## BiTh2N2 [I4/mmm], under 1 GPa pressure
SCAN results
average volume per atom: 22.8 Å3/atom
experimental value: BiTh2N2 (I4/mmm) at ambient pressure: volume 22.62 Å³/atom (diffraction)

## InPS4 [I-4]
DFT (LDA) results
lattice parameter along the a axis: 5.516 Å
c-axis lattice parameter: 8.909 Å
D_calc: 3.358 g/cm3
mean NN distance: 2.115 Å
experimental value: a = 5.59 Å (tetragonal), density 3.16 g/cm³ (tetragonal)

## NbTaAlYO8 [P2], uniaxial strain ε = -1% along [010]
DFT-PBE results
average volume per atom: 11.7 Å3/atom

## Hf6CN5 [P-3m1]
LAK results
DOS within ~0.4 eV of E_F: 0.265 states/eV per atom

## ordered Hf0.25Ti0.75Si [Pm], uniaxial strain ε = +3% along [010]
PET-OMat-S (machine-learned potential) results
strain energy per atom: 7.754 meV/atom
uniaxial stress (+ tensile, − compressive): 5.242 GPa

## h-BN [P63/mmc], under 0.5 GPa pressure
DFT (LDA) results
average volume per atom: 8.6 Å3/atom
experimental value: BN (P63/mmc) at ambient pressure: volume 9.04 Å³/atom (diffraction)

## Sn2AuCu2Ag [I4mm]
PET-MAD-S 1.6 (machine-learned potential) results
average volume per atom: 18.3 Å3/atom

## WTe2, sheet
DFT (r2SCAN) results
DOS within ~0.2 eV of E_F: 0.128 states/eV per atom

## Ba3AsPO8 [R3m], uniaxial strain ε = +1.5% along [0001]
DFT (r2SCAN) results
computed minimum vertical band gap: 5.346 eV

## PtPdSi2 [Pmn21]
DFT-PBE results
maximum first-shell bond length around silicon: 2.858 Å

## L12 FePd3 [Pm-3m], (001) biaxial strain, ε = -2.4%
PET-OMat-S (machine-learned potential) results
average volume per atom: 14.4 Å3/atom

## CrMo2W3N6 [C2/m]
DFT-PBE results
shortest bond length from N to its first coordination sphere: 2.108 Å
maximum first-shell bond length around nitrogen: 2.268 Å

## RhGd3GeSi [Pnma]
PBE+U results
formation energy per atom: -0.82 eV atom⁻¹

## ordered Sn0.25Si0.75C [Amm2]
GFN1-xTB (tight binding) results
m_e*: 0.42 m_e

## ordered Ge0.5Si2.5N4 [Pm], (001) biaxial strain, ε = -3%
GFN1-xTB (tight binding) results
average volume per atom: 11.2 Å3/atom

## MnCd2MgS4 [Pm]
hybrid DFT (HSE06) results
computed band gap E_g: 2.53 eV